Simulation summary

- alpha-Na2UO4: DFT (r2SCAN) (remark: without LO-TO splitting) ω_max(Γ) 760 1/cm
- Ba2MgB6O12 [R-3]: DFT (r2SCAN) (remark: without LO-TO splitting) ω_max(Γ) 1548 1/cm
- BaMnRuO6 [P312]: r2SCAN+U (remark: has imaginary modes; without LO-TO splitting) ω_max(Γ) 709 1/cm
- Pb2ZrTiO6 [Cm]: DFT (r2SCAN) (remark: without LO-TO splitting) ω_max(Γ) 718 1/cm
- Al4GeS7 [Pmn21]: DFT (r2SCAN) (remark: without LO-TO splitting) ω_max(Γ) 550 1/cm
- Au2O3 [Fdd2]: DFT (r2SCAN) (remark: without LO-TO splitting) ω_max(Γ) 618 1/cm
- Ba4Zr3O10 [I4/mmm]: DFT (r2SCAN) (remark: without LO-TO splitting) ω_max(Γ) 697 1/cm
- BiMg2FeO6 [R3]: r2SCAN+U (remark: without LO-TO splitting) ω_max(Γ) 623 1/cm
- fischesserite Ag3AuSe2: DFT (r2SCAN) (remark: without LO-TO splitting) ω_max(Γ) 212 1/cm
- Ca2Ni3O8 [C2/m]: r2SCAN+U (remark: without LO-TO splitting) ω_max(Γ) 682 1/cm
- K2SeBr6 [Fm-3m]: r2SCAN+rVV10 (remark: has imaginary modes; without LO-TO splitting) ω_max(Γ) 224 1/cm
- 51R-SiC: DFT (r2SCAN) (remark: without LO-TO splitting) ω_max(Γ) 970 1/cm [expt.: SiC (3-layer polytype, F-43m): highest zone-centre phonon 795 cm⁻¹ (Raman)]
- TaV2O6 [Amm2]: r2SCAN+U (remark: without LO-TO splitting) ω_max(Γ) 825 1/cm
- GeSiON2 [P21]: DFT (r2SCAN) (remark: without LO-TO splitting) ω_max(Γ) 1012 1/cm
- CrIrF6 [R-3]: r2SCAN+U (remark: without LO-TO splitting) ω_max(Γ) 611 1/cm
- K3La(PO4)2 [P21/m]: DFT (r2SCAN) (remark: has imaginary modes; without LO-TO splitting) ω_max(Γ) 1102 1/cm
- C20H20MnN2O8 [P-1]: r2SCAN+rVV10 (remark: without LO-TO splitting) ω_max(Γ) 3490 1/cm
- AgBi2S3Cl [P21/m]: DFT (r2SCAN) (remark: without LO-TO splitting) ω_max(Γ) 302 1/cm
- Y2Hf2O5Se2 [I4/mmm]: DFT (r2SCAN) (remark: without LO-TO splitting) ω_max(Γ) 859 1/cm
- orthorhombic SiP2 [Pnma]: r2SCAN+rVV10 (remark: without LO-TO splitting) ω_max(Γ) 544 1/cm [expt.: SiP2 (Pa-3): highest zone-centre phonon 485 cm⁻¹ (Raman scattering)]
- Ca2CuF8 [C2/m]: DFT (r2SCAN) (remark: without LO-TO splitting) ω_max(Γ) 702 1/cm
- La2SiO4(CO3) [P-1]: DFT (r2SCAN) (remark: without LO-TO splitting) ω_max(Γ) 1466 1/cm
- VO2 [P-1]: r2SCAN+U (remark: without LO-TO splitting) ω_max(Γ) 854 1/cm [expt.: VO2 (low-temperature phase, P21/c): highest zone-centre phonon 710 cm⁻¹ (infrared-active, E perpendicular to a_m, infrared spectroscopy)]
- vuagnatite (CaAlSiO4(OH)): DFT (r2SCAN) (remark: without LO-TO splitting) ω_max(Γ) 2720 1/cm
- Ag6PtF12 [R-3]: DFT (r2SCAN) (remark: without LO-TO splitting) ω_max(Γ) 551 1/cm
- HfGeTe [P4/nmm]: r2SCAN+rVV10 (remark: without LO-TO splitting) ω_max(Γ) 214 1/cm
- TbNi(SO4)(OH)3 [Pnma]: r2SCAN+U (remark: without LO-TO splitting) ω_max(Γ) 3641 1/cm
- BaGe(AsO4)2 [C2/m]: DFT (r2SCAN) (remark: without LO-TO splitting) ω_max(Γ) 934 1/cm
- Ba2MgP2 [Ibam]: r2SCAN+rVV10 (remark: without LO-TO splitting) ω_max(Γ) 332 1/cm
- BiCuTeO6 [P2/c]: DFT (r2SCAN) (remark: has imaginary modes; without LO-TO splitting) ω_max(Γ) 704 1/cm
- ordered GeTe0.8Se0.2 [C2/m]: r2SCAN+rVV10 (remark: has imaginary modes; without LO-TO splitting) ω_max(Γ) 153 1/cm
- TiVO4 [C2/m]: PBEsol+U (remark: without LO-TO splitting) ω_max(Γ) 860 1/cm